crystal & symmetry & case & theory & remark & result & measured \\
\hline
Co3NiSi4 & R3 & - & PBE & - & average DOS within approximately ±0.2 eV of the Fermi level 0.384 states/eV per atom & - \\
rocksalt HfN & Fm-3m, cubic & biaxially strained by -2.4% in the (001) plane & PBEsol & - & average DOS within approximately ±0.2 eV of the Fermi level 0.286 states/eV per atom; Fermi-surface average of vF 11.23 10⁵ m/s; E_strained − E_unstrained 32.45 meV per atom; average in-plane stress (tensile positive) -20.35 GPa & - \\
AlBr2Pb2Pd3 & Imm2, orthorhombic & - & LDA & - & average DOS within approximately ±0.2 eV of the Fermi level 0.351 states/eV per atom & - \\
ScTiCu2 & P4/mmm & -3.6% biaxial strain in the (001) plane, other dimensions held & LDA & - & average DOS within approximately ±0.2 eV of the Fermi level 1.196 states/eV per atom; Fermi-surface average of vF 2.351 10⁵ m/s; spin polarization near EF 5.66 %; maximum atom-resolved spin moment 0.236 Bohr magnetons & - \\
MnP & P6_3/mmc, hexagonal & - & AM05 & doubtful: it relaxed to a cell whose proportions differ from the given one's by over 8% & average DOS within approximately ±0.2 eV of the Fermi level 0.809 states/eV per atom; Fermi-surface average of vF 2.931 10⁵ m/s; spin polarization near EF 16.61 %; maximum atom-resolved spin moment 1.079 Bohr magnetons & MnP (Pnma): ordered moment = 1.3 μB (for Mn) \\
NbTe4W & - & isolated sheet, +2% uniaxial strain along the shortest lattice vector & PBEsol & doubtful: the average over energy may be far from the value at the Fermi level itself, and can even change the other way & average DOS within approximately ±0.2 eV of the Fermi level 0.666 states/eV per atom & - \\
ZrTa3Si4 & Pmm2 & - & SCAN & - & average DOS within approximately ±0.2 eV of the Fermi level 0.391 states/eV per atom & - \\
Ag3CY & Pm-3m, cubic & cell parameters taken from ScAg3C & LDA & - & average DOS within approximately ±0.2 eV of the Fermi level 0.699 states/eV per atom & - \\
B2 AuY & - & - & BLYP & - & average DOS within approximately ±0.2 eV of the Fermi level 0.584 states/eV per atom; Fermi-surface average of vF 6.232 10⁵ m/s; Hill shear modulus 29.37 GPa; VRH-averaged elastic modulus E 78.93 GPa; elastic constant C11 118.6 GPa; elastic constant C12 67.20 GPa & - \\
GeSTe3 & Cm, monoclinic & - & rev-vdW-DF2 & - & average DOS within approximately ±0.2 eV of the Fermi level 0.298 states/eV per atom & - \\
PbTe & Pm-3m & on the lattice of InTe & PBE & - & average DOS within approximately ±0.2 eV of the Fermi level 0.612 states/eV per atom; Fermi-surface average of vF 6.818 10⁵ m/s & - \\
Cl6Rb2W & Fm-3m, cubic & - & PBEsol & - & average DOS within approximately ±0.2 eV of the Fermi level 1.147 states/eV per atom; Hill shear modulus 8.34 GPa; VRH-averaged elastic modulus E 21.17 GPa; elastic constant C11 23.08 GPa; elastic constant C12 11.33 GPa; elastic constant C44 10.55 GPa & - \\
AuFe & R-3m, rhombohedral & - & SCAN & - & average DOS within approximately ±0.2 eV of the Fermi level 0.778 states/eV per atom; Fermi-surface average of vF 4.279 10⁵ m/s; spin polarization near EF -65.10 %; maximum atom-resolved spin moment 3.107 Bohr magnetons & AuFe (P4/mmm): ordered moment = 2.5 μB (film, for Fe) \\
Ag3Sn2Zn3 & Pmm2, orthorhombic & applied [010]–[001] shear of +2.25% & PBE & doubtful & average DOS within approximately ±0.2 eV of the Fermi level 0.330 states/eV per atom & - \\
CoCu5Ni4 & P-6m2, hexagonal & biaxially strained by +3% in the (0001) plane & PBE & - & average DOS within approximately ±0.2 eV of the Fermi level 0.939 states/eV per atom; spin polarization near EF -26.40 %; maximum atom-resolved spin moment 1.712 Bohr magnetons & - \\
Ba2MnO6Ti & P4/mmm, tetragonal & - & LDA & not the ground state & average DOS within approximately ±0.2 eV of the Fermi level 0.183 states/eV per atom; spin polarization near EF 95.67 %; maximum atom-resolved spin moment 2.545 Bohr magnetons & - \\
NSn2 & I4_1/amd, tetragonal & - & PBE & - & average DOS within approximately ±0.2 eV of the Fermi level 0.415 states/eV per atom & - \\
PtSe4Ta & C2/m, monoclinic & external pressure of 3 GPa & PBE+D3(BJ) & - & average DOS within approximately ±0.2 eV of the Fermi level 0.566 states/eV per atom & - \\
CaCdGa2Pd & P4/nmm, tetragonal & - & rev-vdW-DF2 & doubtful & average DOS within approximately ±0.2 eV of the Fermi level 0.430 states/eV per atom & - \\
CoNi2Cu3 & Pmmm & -3% uniaxial strain along [010] & SCAN & - & average DOS within approximately ±0.2 eV of the Fermi level 0.650 states/eV per atom; spin polarization near EF -55.32 %; maximum atom-resolved spin moment 1.993 Bohr magnetons & - \\
MoN3W2 & P-6m2, hexagonal & biaxially strained by -1% in the (0001) plane & PBEsol & - & average DOS within approximately ±0.2 eV of the Fermi level 0.512 states/eV per atom; E_strained − E_unstrained 4.579 meV per atom; average in-plane stress (tensile positive) -7.556 GPa & - \\
CMoSnTi & Pmm2, orthorhombic & external pressure of 6 GPa & LDA & - & average DOS within approximately ±0.2 eV of the Fermi level 0.965 states/eV per atom & - \\
AgAu2 & P6_3/mmc, hexagonal & cell parameters taken from Au2In & WC & - & average DOS within approximately ±0.2 eV of the Fermi level 0.276 states/eV per atom & - \\
CoNi3Si4 & R3 & +2% uniaxial strain along [0001], other dimensions held & r²SCAN & - & average DOS within approximately ±0.2 eV of the Fermi level 0.255 states/eV per atom; E_strained − E_unstrained 4.472 meV per atom; uniaxial stress σ (positive in tension) 6.389 GPa & - \\